DFT-PBEsol gives cubic Laves phase ScCo2 a mean atomic volume of 13.0 Å³ per atom. Experiment gives it a volume of 13.63 Å³/atom (diffraction).
DFT-PBE predicts that ScNbO4 (space group Cmmm) ((010) plane strained biaxially by -1.2%) has a largest Nb–ligand distance in the first coordination shell of 2.017 Å and an out-of-plane strain normal to (010) of 0.572 %.
DFT-PBEsol predicts that tetragonal BaTiO3 (space group P4mm) (+2% biaxial strain in the (001) plane, other dimensions held) has a mean nearest-neighbour distance of 2.105 Å, a smallest first-neighbour distance of titanium of 1.838 Å and a largest Ti–ligand distance in the first coordination shell of 2.199 Å.
SevenNet-l3i5 (machine-learned potential) predicts that Ba2SrO3 (space group P-3m1) has a bulk modulus K of 73 GPa.
DFT-PBEsol predicts that LaIr3Si2 (space group P6/mmm) (on the lattice of LaIr3Ge2) has a DOS within ~0.2 eV of E_F of 0.371 states/eV per atom.
DFT-PBEsol gives ZnGaAlO4 (space group Imma) (+4.5% biaxial strain in the (100) plane, other dimensions held) a computed E_g of 2.41 eV.
DFT (LDA) gives InB2Sb3 (space group P-6m2) a DOS within ~0.4 eV of E_F of 0.333 states/eV per atom.
DFT-PBE predicts that TaNb2VO10 (space group Pm) (-2.4% uniaxial strain along [010]) has a lattice constant a of 4.004 Å, a b-axis length of 3.702 Å, a lattice parameter c of 12.93 Å, a D_calc of 5.006 g/cc, a mean nearest-neighbour distance of 1.823 Å and a smallest first-neighbour distance of tantalum of 1.841 Å.
DFT-PBEsol predicts that a sheet of ScTeCl (+1% biaxial strain in its plane) (remark: doubtful) has an electron affinity χ of 3.80 eV.
GW (G0W0 from PBEsol) gives AlSb (space group F-43m) a computed E_g of 1.66 eV. When it is measured, the band gap is 1.6 eV (sphalerite, 298 K).
LAK gives BiScO3 (space group R3c) a formation energy of -2.63 eV per atom.
optB88-vdW predicts that Pb8S3Se5 (space group Pm) (remark: doubtful) has a directional harmonic mean hole mass ⟨1/m_h*⟩⁻¹ of 0.131 m0.
DFT-PBEsol gives a two-dimensional (2D) nanosheet of GaSe (using the GaTe cell parameters) an electron affinity χ of 5.32 eV.
rev-vdW-DF2 predicts that AuAlTeSe (space group P4/nmm) ((001) plane strained biaxially by -1.5%) has a DOS within ~0.2 eV of E_F of 0.228 states/eV per atom, an elastic strain energy of 5.226 meV atom⁻¹ and an average of the two in-plane principal stresses (tension taken as positive) of -2.383 GPa.
vdW-DF-cx predicts that CrAlC (space group R-3m) has a mean atomic volume of 10.4 Å³ per atom.
DFT-r2SCAN gives VTe4 (space group C2/c) a DOS within ~0.4 eV of E_F of 0.427 states/eV per atom.
DFT-PBE predicts that Sn2SSe3 (space group P-3m1) has a computed minimum direct energy gap of 0.861 eV.
DFT-PBEsol predicts that a two-dimensional (2D) nanosheet of TaSnSe4 has a lattice constant a of 3.614 Å, a b-axis length of 6.717 Å, a mean nearest-neighbour distance of 2.607 Å, a separation of the outermost nuclei along the surface normal of 3.123 Å, a smallest first-neighbour distance of tantalum of 2.573 Å and a largest Ta–ligand distance in the first coordination shell of 2.597 Å.
PET-OMAD-S (machine-learned potential) gives WPdSi (space group Cm) a lowest zone-centre optic mode frequency (negative when imaginary) of 47.51 1/cm.
DFT (LDA) gives AlB2-type CaGa2 (space group P6/mmm) (remark: doubtful: it relaxed to a cell whose proportions differ from the given one's by over 8%) a DOS within ~0.2 eV of E_F of 0.421 states/eV per atom and an average band velocity magnitude at E_F of 7.310 10⁵ m/s.
DFT-r2SCAN gives Hg2CuTi-type Ti2CoSi ((001) plane strained biaxially by -1%) a net magnetic moment μ of 0.75 μB per atom.
PBE+D3(BJ) gives Zn2PBr (space group R3m) ((0001) plane strained biaxially by -1%) a computed E_g of 0.00 eV.
DFT-PBEsol predicts that BaAlPO3F2 (space group P-62c) has a formation energy of -2.52 eV per atom.
DFT (LDA) predicts that Co2NiSn6 (space group P-3m1) has a lowest zone-centre optic mode frequency (negative when imaginary) of 67.30 1/cm.